1. ordered Ba0.5Sr0.5TiO3 (space group I4mm), +2% uniaxial strain along [100]: GGA-PBEsol cell parameter along the c axis 7.892 angstrom, crystal density 5.569 g/cm³, mean nearest-neighbour (NN) spacing 2.095 angstrom, min. Ba–1NN distance 2.769 angstrom, d_max from Ba to its first coordination shell 2.838 angstrom, mean ε_trans -0.578 %
2. hcp Sn (space group P63/mmc), at 3 GPa: GFN1-xTB (tight binding) (remark: without LO-TO splitting) ω_max(Γ) 243 1/cm [experimental value: Sn (β-Sn, I41/amd): highest zone-centre phonon 126.6 cm⁻¹ (Γ5 mode, zero-pressure value of fit to pressure data, Raman spectroscopy)]
3. Br2Cr2OTe (space group Pmm2): rev-vdW-DF2 heat of formation -0.7 eV per atom
4. Fe2MnPd3 (space group P2/m): r2SCAN meta-GGA density of electronic states g(E) within roughly 0.2 eV on either side of the Fermi level 0.532 states/eV per atom, DOS spin polarization near E_F -51.19 %, largest single-site spin moment (m_max) 4.046 Bohr magnetons
5. BiCs2F6Na (space group Fm-3m), on the lattice of Cs2CuBiF6: r2SCAN meta-GGA m_e* 1.29 m₀
6. Hf2O6V (space group P-3m1): HSE03 calculated band-gap energy 0.0 eV
7. Hf2PbS6W2 (space group P4/mmm): PET-OMAD-S (machine-learned potential) (remark: without LO-TO splitting) ω_max(Γ) 389 1/cm
8. ReSiY (space group P4/nmm): GGA-PBE density of electronic states g(E) within roughly 0.2 eV on either side of the Fermi level 0.853 states/eV per atom
9. CoAl2 (space group P-3m1), at 2 GPa: GGA-PBEsol volume strain ε_V -1.538 %
10. Co3LiNa2O6 (space group C2/m), +3% biaxial strain in the (001) plane: GGA-PBE lattice parameter a 13.53 angstrom, b-axis length 2.993 angstrom, cell parameter along the c axis 5.946 angstrom, crystal density 4.719 g/cm³, mean nearest-neighbour (NN) spacing 2.027 angstrom, min. O–1NN distance 1.937 angstrom
11. NiPt (space group R-3m): GGA-PBE V/N 14 Å³ per atom
12. NbO5Ta (space group P21/m), +3.38% shear strain between [010] and [100]: HSE06@PBE calculated band-gap energy 4.1 eV
13. BaCaO4V (space group I4mm): PET-OMat-S (machine-learned potential) lowest zone-center optical phonon frequency (negative if imaginary) -54.49 1/cm
14. Al (space group Fm-3m): GGA-PBEsol V/N 16 Å³ per atom [experimental value: volume 16.60 Å³/atom (diffraction)]
15. MgNiZn2 (space group P4/mmm): PET-OMat-S (machine-learned potential) heat of formation -0.2 eV per atom
16. cubic double perovskite Ba2NbO6Y: GGA-PBEsol (remark: without LO-TO splitting) ω_max(Γ) 805 1/cm [experimental value: highest zone-centre phonon 806 cm⁻¹ (powder, Raman)]
17. PtPd4 (space group R-3m), +2% uniaxial strain along [0001]: EAM (force field) E_strained − E_unstrained 3.376 meV atom⁻¹, axial stress under uniaxial loading (tensile positive) 3.614 GPa
18. LaLuTe6, two-dimensional (2D) nanosheet, +2.4% biaxial strain in its plane: DFT-LDA work function 5.3 eV
19. Ba2TiPbO6 (space group P4/mmm): AM05+U calculated band-gap energy 0.0 eV
20. HfZr5N6 (space group P-6m2), -1% biaxial strain in the (10-10) plane: r2SCAN meta-GGA density of electronic states g(E) within roughly 0.4 eV on either side of the Fermi level 0.247 states/eV per atom, E_strained − E_unstrained 4.629 meV atom⁻¹, average in-plane normal stress (+ tensile, − compressive) -6.099 GPa
21. ordered Ba0.5Sr0.5ZrO3 (space group R3m): GW (G0W0 from PBEsol) calculated band-gap energy 4.9 eV
22. NbO3Pb (space group Pm-3m), on the lattice of BaNbO3: GGA-PBE bulk modulus B_0 158 GPa
23. Hf2O9SnSr3 (space group P4/mmm): GGA-PBE calculated band-gap energy 2.8 eV
24. GaAlSb2 (space group P3m1): GW (G0W0 from PBE) calculated band-gap energy 0.8 eV